Calculated properties

Q: What does MACE-MPA-0 (machine-learned potential) give for monoclinic La₂ZnPtO₆ in C2/m (remark: without LO-TO splitting)?
A: The highest zone-center phonon is 594 cm-1.

Q: What does SevenNet-l3i5 (machine-learned potential) give for rhombohedral Ti₂VCr₂N₅ in R3m (remark: without LO-TO splitting)?
A: The highest zone-center phonon is 593 cm-1.

Task: estimate the PET-MAD-S 1.6+D3(BJ) (machine-learned potential) result for YClAt2 in R3m (remark: without LO-TO splitting).
Answer: highest zone-center phonon 266 cm-1

Task: estimate the HSE result for tetragonal Ir₄Zn₃Si in I4/mmm (remark: without LO-TO splitting).
Answer: highest zone-center phonon 324 cm-1

Q: What does PBEsol+D3(BJ) give for rhombohedral CH₆BF₄N₃ in R3m (remark: without LO-TO splitting)?
A: The highest zone-center phonon is 3453 cm-1.

Task: estimate the DFT-LDA result for rhombohedral CBrN in R3m (remark: without LO-TO splitting).
Answer: highest zone-center phonon 2218 cm-1
When CBrN (Pmmn) is measured, the highest zone-centre phonon is 2190 cm⁻¹ (polycrystal, 78 K, Raman).

Task: estimate the MACE-MPA-0 (machine-learned potential) result for tetragonal La₂RhCd₄Ge₂ in I4/mmm (remark: without LO-TO splitting).
Answer: highest zone-center phonon 170 cm-1

Task: estimate the GGA-PBEsol result for cubic VMnFeZn in F4̄3m (remark: doubtful; without LO-TO splitting).
Answer: highest zone-center phonon 283 cm-1

Q: What does SevenNet-l3i5 (machine-learned potential) give for Cd2Sc3AlO8 in R-3m (remark: without LO-TO splitting)?
A: The highest zone-center phonon is 628 cm-1.

Task: estimate the GGA-PBEsol result for cubic CmPt₂ in Fd3̄m (under 12 GPa pressure) (remark: without LO-TO splitting).
Answer: highest zone-center phonon 263 cm-1

Task: estimate the rVV10 result for rhombohedral Si₆H₁₂N₃OP in R3m (remark: without LO-TO splitting).
Answer: highest zone-center phonon 2217 cm-1

Q: What does PET-OMat-S (machine-learned potential) give for trigonal Ag₂Cu₄Pt₃Sn₃ in P3m1 (remark: without LO-TO splitting)?
A: The highest zone-center phonon is 194 cm-1.

Q: What does HSE give for SrMnTeO6 in P312 (remark: without LO-TO splitting)?
A: The highest zone-center phonon is 722 cm-1.

Task: estimate the SevenNet-0 (machine-learned potential) result for rhombohedral Y₄Si₂SeS in R3m (remark: without LO-TO splitting).
Answer: highest zone-center phonon 318 cm-1

Q: What does PET-MAD-S 1.6+D3(BJ) (machine-learned potential) give for C6H4F4Br2As2 in P-1 (remark: without LO-TO splitting)?
A: The highest zone-center phonon is 3167 cm-1.

Task: estimate the DFT-LDA result for rhombohedral NaBrF₆ in R3̄m (remark: without LO-TO splitting).
Answer: highest zone-center phonon 581 cm-1